Simulation summary

1. NbTi2Si2 [P4/mbm, No. 127]: DFT-HSE06 volume 15.2 A^3/atom
2. PbSc3 [Pm-3m, No. 221]: HISS (remark: without LO-TO splitting) maximum zone-center phonon frequency (no LO-TO splitting) 197 1/cm
3. ZnSr2O2Br2 [C2/m, No. 12], -0.5% (100) biaxial strain: DFT-r2SCAN calculated bandgap 4.28 eV
4. Nb3Ta3As3Sb2P [C2, No. 5], at 6 gigapascals: vdW-DF2 volume 19.3 A^3/atom
5. ordered AlP0.75As0.25 [P-4m2, No. 115], ε_[100] = +1.6%, uniaxial: DFT-PBEsol calculated bandgap 1.26 eV
6. Zn3NiSc2 [R-3m, No. 166]: DFT-r2SCAN volume 15.7 A^3/atom
7. Ga3In3As4P2 [P3m1, No. 156]: DFT-HSE06 calculated lowest direct band-gap energy E_dir 0.736 eV
8. SnBr2 [C2/m, No. 12]: HISS calculated lowest direct band-gap energy E_dir 2.996 eV; vs expt.: SnBr2 (Pnma): band gap = 3.5 eV (single crystal, 300 K, optical absorption)
9. InCd2AuS4 [I-42m, No. 121]: SCAN (remark: doubtful: it includes the strain energy of another functional's geometry) formation energy -0.60 eV atom⁻¹
10. RhKSe2 [R3m, No. 160]: PET-OMAD-S (machine-learned potential) shear modulus (VRH average) 27.46 GPa, isotropic Young's modulus in the Voigt–Reuss–Hill (VRH) scheme 70.78 GPa, elastic stiffness c11 108.7 GPa, elastic stiffness c12 44.61 GPa, elastic stiffness c13 35.04 GPa, elastic stiffness c33 70.81 GPa
11. rhombohedral WS2, ε_[1-100] = +1.2%, uniaxial: rev-vdW-DF2 calculated lowest direct band-gap energy E_dir 1.794 eV; vs expt.: unstrained WS2 (3R, R3m): smallest direct gap = 2.06 eV (77 K, A exciton transition energy, exciton binding not added)
12. SiSe2 [P-3m1, No. 164]: AFQMC cohesive energy per atom 3.731 eV atom⁻¹; vs expt.: SiSe2 (phase not stated): cohesive energy = 3.61 eV per atom (heats of formation)
13. ZrNbRu2 [P4/mmm]: SCAN+rVV10 volume 16.3 A^3/atom
14. ordered PbHf0.5Zr0.5O3 [R3, No. 146]: DFT-PBEsol (remark: doubtful: two programs disagree under PBEsol) birefringence (ne − no) -0.104
15. Mg6S5Se [C2/m]: BEEF-vdW formation energy -1.47 eV atom⁻¹
16. monoclinic AgCNS, at 16 gigapascals: DFT (LDA) volume 12.4 A^3/atom; vs expt.: AgCNS (C2/c) at ambient pressure: volume = 18.00 Å³/atom (293 K, diffraction)
17. ZrIr2Zn [Fm-3m]: DFT (LDA) volume 15.0 A^3/atom
18. Cu2MgGeS2Te2 [Fmm2], on the lattice of Cu2CdGeS2Te2: evGW0@r2SCAN calculated lowest direct band-gap energy E_dir 0.838 eV
19. Ca6Te2Se3 [C2/m, No. 12]: DFT-HSE06 calculated bandgap 0.90 eV
20. Zn3WN4 [I-42m]: PET-OMat-S (machine-learned potential) formation energy -0.31 eV atom⁻¹
21. ordered Sc0.6In0.4N [I4/mmm, No. 139]: DFT-PBEsol calculated lowest direct band-gap energy E_dir 0.487 eV
22. MnP-type CoAs: r2SCAN+rVV10 volume 13.0 A^3/atom; vs expt.: volume = 13.52 Å³/atom (diffraction)
23. Al2Cs2P2S [C2/m, No. 12], +2% (001) biaxial strain: HSE12s+SOC (remark: without LO-TO splitting) maximum zone-center phonon frequency (no LO-TO splitting) 426 1/cm
24. beta-SrBr2 [Fm-3m, No. 225]: DFT-PBEsol shear modulus (VRH average) 11.38 GPa, isotropic Young's modulus in the Voigt–Reuss–Hill (VRH) scheme 30.48 GPa, elastic stiffness c11 63.04 GPa, elastic stiffness c12 16.05 GPa, elastic stiffness c44 6.69 GPa, maximum phonon frequency at Γ (simulation cell) 137.4 1/cm